Computed values

## SrPbZrNbO6 (P2/m, No. 10)
DFT (PBEsol) results
volume: 13 Å³ per atom

## MnS (R-3m), Sb substituting for S, 1 in 14
RPBE results
remark: doubtful
net spin moment of the cell: 0.002 μB
largest spin moment on one atom: 4.069 μB

## IrCo2 (Immm, No. 71)
SevenNet-l3i5 (machine-learned potential) results
remark: without LO-TO splitting
highest zone-center phonon: 271 cm⁻¹

## ordered Hf0.5Zr0.5S2 (P-3m1, No. 164)
HSE06@PBE results
calculated widest gap near the Fermi level: 1.635 eV
calculated gap between filled and empty levels: 1.635 eV

## HfZr2N3(1 0 0) slab (C2/m, No. 12), film 20.6 angstroms in thickness
rev-vdW-DF2 results
remark: doubtful: it includes the strain energy of another functional's geometry
surface energy: 1.8 J/m²

## ordered Mg0.5Zn0.5Te (R3m, No. 160), Al on the Zn site (site 1 of 2), on 1 of 8 sublattice sites
r2SCAN meta-GGA results
substitution energy: 1.3 eV

## MgZnO2 (P3m1), Cl substituting for O (site 1 of 8), 1 in 24
DFT (PBE) results
lattice constant a: 3.332 Å
lattice constant c: 21.18 Å
mean distance from the doped site to its 4 nearest neighbours: 2.457 Å
change in volume per atom: 3.623 %

## CoNiSi2 (Pmm2), (110) surface, 8.7 Å film
DFT-LDA results
work function: 5.1 eV

## ordered SnAs0.75P0.25 (Pm-3m, No. 221), Te on the P site, on 1 of 4 sublattice sites
DFT (PBE) results
lattice constant a: 5.804 Å
mean distance from the doped site to its 6 nearest neighbours: 3.081 Å
change in volume per atom: 2.438 %

## Zr3Te2S(10-10) slab (R32, No. 155), film 5.5 angstroms in thickness
DFT (PBEsol) results
remark: doubtful: it includes the strain energy of another functional's geometry
surface energy: 1.1 J/m²

## γ-indium monoselenide, free-standing 2D crystal, number of layers: 3
HSE06@PBE results
electron affinity: 4.5 eV
measured: InSe (layered, R3m): electron affinity 4.45 eV (few layers)

## ordered Hg0.8Zn0.2Se (R3m, No. 160)
PET-OMAD-S (machine-learned potential) results
bulk modulus: 52 GPa